First-principles data

crystal; space group; case; theory; result; experiment
B2 CoAl; Pm-3m; -; PBEsol; "density 6.344 g/cc; mean distance to the closest neighbouring atom 2.444 Å; lattice parameter a 2.823 Å; average distance from the Al site to its 8 nearest neighbors 2.444 Å"; density = 6.14 g/cm³ (B2, from lattice parameters), a = 2.854 Å (β)
rock-salt NaF; Fm-3m; -; HSE06@PBE; calculated lowest direct bandgap 8.442 eV; band gap = 11.6 eV (NaCl structure)
NbSiAs; P4/nmm; -1% biaxial strain in the (001) plane; MACE-MPA-0 (machine-learned potential); average volume per atom 16.2 Å³/atom; unstrained NbSiAs (P4/nmm): volume = 16.04 Å³/atom (diffraction)
sphalerite-type CdTe; -; (001) in-plane biaxial strain of +1.5%, no out-of-plane cell relaxation; SCAN; conduction-band effective mass 0.07 m_e; unstrained CdTe (cubic, F-43m): electron mass = 0.096 m_e